Compound	Symmetry	Functional	Result	experiment
Ti3Ni3BeSi2	P-62m	DFT (r2SCAN)	theoretical E_gap 0.00 eV	-
BaPt2As2	I4/mmm, tetragonal	DFT (r2SCAN)	calculated density 10.70 g/cc; energy relative to competing phases 54 meV per atom; cohesive energy 4.69 eV per atom; electronic density of states at the Fermi level N(E_F) 0.40 per eV per atom	-
RhPd2Be2	I4/mmm	DFT (r2SCAN)	energy relative to competing phases 13 meV per atom; electronic density of states at the Fermi level N(E_F) 0.50 per eV per atom	-
BaHgSi	P63/mmc	r2SCAN+rVV10	shear modulus 32 GPa; elastic modulus 79 GPa	-
LaRhIn2	Cmcm	DFT-PBE	shear modulus 25.3 GPa; elastic modulus 68 GPa	-
KAuTe	Cmcm	HSEsol	theoretical E_gap 2.49 eV	-
CoSeO3·H2O	P-1, triclinic	r2SCAN+U	calculated density 3.27 g/cc	-
CoH	P63/mmc, hexagonal	DFT (r2SCAN)	maximum atomic magnetic moment μ_max 1.53 μ_B; magnetization 1.41 T; unsigned degree of spin polarisation at E_F 76 %; energetic preference for ferromagnetism over the lowest-lying alternative ordering 34.7 meV per magnetic atom	CoH (Fm-3m): ordered moment = 1.3 μB (powder, for Co)